ordered Zr0.6Ti0.4N(100) surface (C2/m, No. 12), 10.6 Å film / PBE / E_vac − EF 2.8 eV
ordered Ga0.5Al0.5P (R3m, No. 160) / PBE+D3(BJ) (remark: doubtful: it includes the strain energy of another functional's geometry) / E_form -0.5 eV atom⁻¹
ordered Sn0.375Si0.125Ge0.5 (Fmm2, No. 42) / LDA / DOS within ~0.4 eV of EF 0.054 states/eV per atom / excess enthalpy over a mechanical mixture of Pmma SnGe and Pmma SiGe 19.66 meV/atom
Ge2SbAsTe5 (P3m1, No. 156), neutral tellurium vacancy defect (v(Te)) (next to 3 As), 36-atom cell, from the pure elements / LDA (remark: doubtful: it includes the strain energy of another functional's geometry) / formation energy 1.6 eV
ZnSe, (110) slab, about 8 Å thick / revPBE / electron affinity (EA) 3.5 eV
TlI (Fm-3m), (001) surface, 10.7 Å film / HSE06 / electron affinity (EA) 2.7 eV; vs expt.: TlI (Cmcm): electron affinity = 3 eV (p-type)
ordered Cd0.5Zn0.5S (P3m1, No. 156), tellurium-on-sulfur substitution (Te(S)) (next to 1 Cd and 3 Zn), 1 in 18 / HSE06@PBE / calculated largest Eg near the Fermi energy 2.400 eV / calculated HOMO-LUMO energy gap ΔEHL 2.400 eV
diamond cubic Si (Fd-3m) / PBEsol / cell length a 5.433 Å; vs expt.: a = 5.43 Å (diamond, 300 K)
Al4In2WO12 (P1) / r²SCAN / E_form -2.6 eV atom⁻¹
Ga2NP (P3m1), (11-20) surface, 3.6 Å film / PBE / calculated lowest direct band-gap energy E_dir 2.278 eV
Nb2VCN2 (I4/mmm, No. 139), neutral carbon vacancy defect (Va(C)), 30-atom cell / LDA (VWN) / DOS within ~0.4 eV of EF 0.434 states/eV per atom
Sc3RuC4 (Immm), (100) surface, 4.9 Å film / PBEsol / DOS within ~0.2 eV of EF 0.748 states/eV per atom
SnPbSi2O8 (Pm, No. 6) / r²SCAN / electron band mass 0.32 m0
RhPtO4 (Cmmm, No. 65), bismuth-on-rhodium substitution (Bi(Rh)), 1 in 4 / PET-MAD-S 1.6 (machine-learned potential) / energy of substitution 0.1 eV
Sr2Ca2Al6O13 (Fmm2, No. 42) / r²SCAN (remark: doubtful: it includes the strain energy of another functional's geometry) / E_form -3.3 eV atom⁻¹
Mg2HfZrO6 (R3, No. 146) / PBE / K0 147 GPa
ZrGe2Si3N8 (Pm), neutral N vacancy (site 8 of 8), 42-atom cell, from the pure elements / LDA (remark: doubtful: it includes the strain energy of another functional's geometry) / formation energy 3.1 eV
SnO2(0001) surface (P3121, No. 152), 12.5 Å film / PBEsol+D3(BJ) / ionisation energy 7.3 eV; vs expt.: SnO2 (rutile, P42/mnm): ionisation energy = 8.5 eV
ordered Ga0.25Al0.75N (P-43m, No. 215), oxygen-on-nitrogen substitution (O(N)), 1 in 16 / MACE-MPA-0 (machine-learned potential) / energy of substitution -2.2 eV
ordered Sn0.1Ge0.9 (Cm, No. 8) / PBEsol (remark: doubtful: it relaxed to a cell whose proportions differ from the given one's by over 8%) / DOS within ~0.4 eV of EF 0.062 states/eV per atom
InAl6P7 (Cm, No. 8), neutral aluminum vacancy defect (v(Al)) (site 3 of 6), 42-atom cell, from the pure elements / MACE-MPA-0 (machine-learned potential) / formation energy 4.0 eV
Ag3Pt (Pm-3m, No. 221) / PET-OMAD-S (machine-learned potential) / average volume per atom 16 A^3/atom
La3In4Ge (I4/mcm, No. 140) / revPBE / DOS within ~0.4 eV of EF 0.632 states/eV per atom
CoAg3 (Pm-3m, No. 221) / LDA (remark: doubtful) / DOS within ~0.4 eV of EF 1.231 states/eV per atom / spin polarization ratio near the Fermi energy -78.27 %